Calculated properties

GePbPt2Zr2 (R3m, rhombohedral)
functional: SevenNet-0 (machine-learned potential)
volume per atom: 21.6 A^3/atom

BaCaMo4O8 (barium calcium molybdenum oxide) (Amm2, orthorhombic), uniaxial strain ∥ [001]: +1.2%
functional: PBEsol
volume per atom: 11.7 A^3/atom

Fe4HfSi3 (P4/mmm), -2% biaxial strain in the (001) plane
functional: PBEsol
volume per atom: 11.1 A^3/atom

intermetallic MgAgInSn (Cm, monoclinic)
functional: OFR2
volume per atom: 23.5 A^3/atom

Al2Tl2SSe3 (P3m1), -3% biaxial strain in the (0001) plane
functional: r2SCAN
volume per atom: 22.1 A^3/atom

NiSnGe (nickel tin germanide) (F-43m, cubic)
functional: PBEsol
volume per atom: 17.5 A^3/atom

Li2O (Fm-3m)
functional: rigid-ion Morse (force field)
volume per atom: 8.2 A^3/atom
experiment: volume 8.26 Å³/atom (diffraction)

intermetallic Ca2LaYZn2 (Pm, monoclinic)
functional: HISS+SOC
volume per atom: 30.6 A^3/atom

Mg2Sc3AlO8 (magnesium scandium aluminum oxide) (R-3m, rhombohedral)
functional: r2SCAN
volume per atom: 11.4 A^3/atom

Pd7Ga (Fm-3m)
functional: r2SCAN
volume per atom: 14.8 A^3/atom

intermetallic V4CrFe (P4/mmm, tetragonal), (001) biaxial strain, ε = -1%
functional: HSE06
volume per atom: 11.9 A^3/atom

NaCuS (P63/mmc)
functional: vdW-DF2
volume per atom: 19.4 A^3/atom

C2GeSi4Sn5 (Cm, monoclinic), (001) biaxial strain, ε = -1%
functional: PET-MAD-S 1.6 (machine-learned potential)
volume per atom: 21.5 A^3/atom

CaGeO3 perovskite (Pnma, orthorhombic), (100) biaxial strain, ε = -1.5%
functional: PET-MAD-S 1.6 (machine-learned potential)
volume per atom: 10.2 A^3/atom
experiment: unstrained CaGeO3 (Pnma): volume 10.32 Å³/atom (diffraction)

intermetallic ZrWAg (P4/nmm, tetragonal)
functional: HSE06
volume per atom: 18.2 A^3/atom

Ca2CdNSb (P4/mmm, tetragonal)
functional: PET-MAD-S 1.6 (machine-learned potential)
volume per atom: 21.5 A^3/atom